| crystal | symmetry | measured | method | remark | computed band gap Eg [eV] |
|---|---|---|---|---|---|
| hexagonal V4AlSiC2 | P-6m2, #187 | - | r2SCAN meta-GGA | - | 0.00 |
| rhombohedral Sc3Hf5N8 | R-3m, #166 | - | r2SCAN meta-GGA | - | 0.00 |
| rhombohedral InGeTe3 | R-3, #148 | - | HSE06 hybrid DFT | - | 1.18 |
| Ba2Ta2O7 | Cmcm | - | HSE06 hybrid DFT | - | 4.35 |
| tetragonal CuMg2GaS4 | I-42m, #121 | - | DD-RSH-CAM with spin-orbit coupling | - | 3.98 |
| AgMg2GaS4 | I-42m | - | r²SCANh | - | 3.30 |
| rutile-type ZrO2 | P42/mnm | ZrO2 (P21/c): band gap 5.3 eV | r2SCAN meta-GGA | - | 4.13 |
| ZrCuGeAs | P4/nmm | - | r2SCAN meta-GGA | - | 0.00 |
| rhombohedral InSiTe3 | R-3, #148 | - | HSE06+D3 | - | 1.18 |
| rhombohedral Cr8Tc | R-3, #148 | - | r2SCAN meta-GGA | - | 0.00 |
| Sm3TaO7 | C2221 | - | HSE06 hybrid DFT | 4f levels left out | 5.12 |
| rhombohedral ZnPdF6 | R-3, #148 | - | HSE06 hybrid DFT | - | 3.87 |
| CaCd3O4 | Imm2 | - | DD-r²SCANH with spin-orbit coupling | - | 2.25 |
| triclinic CeHf7O16 | P-1, #2 | - | HSE06 hybrid DFT | - | 3.83 |
| orthorhombic CaZnSe2 | Pmn2_1, #31 | - | r²SCAN+rVV10 | - | 2.01 |
| TiV2O7 | Pa-3 | - | HSE06 hybrid DFT | - | 3.43 |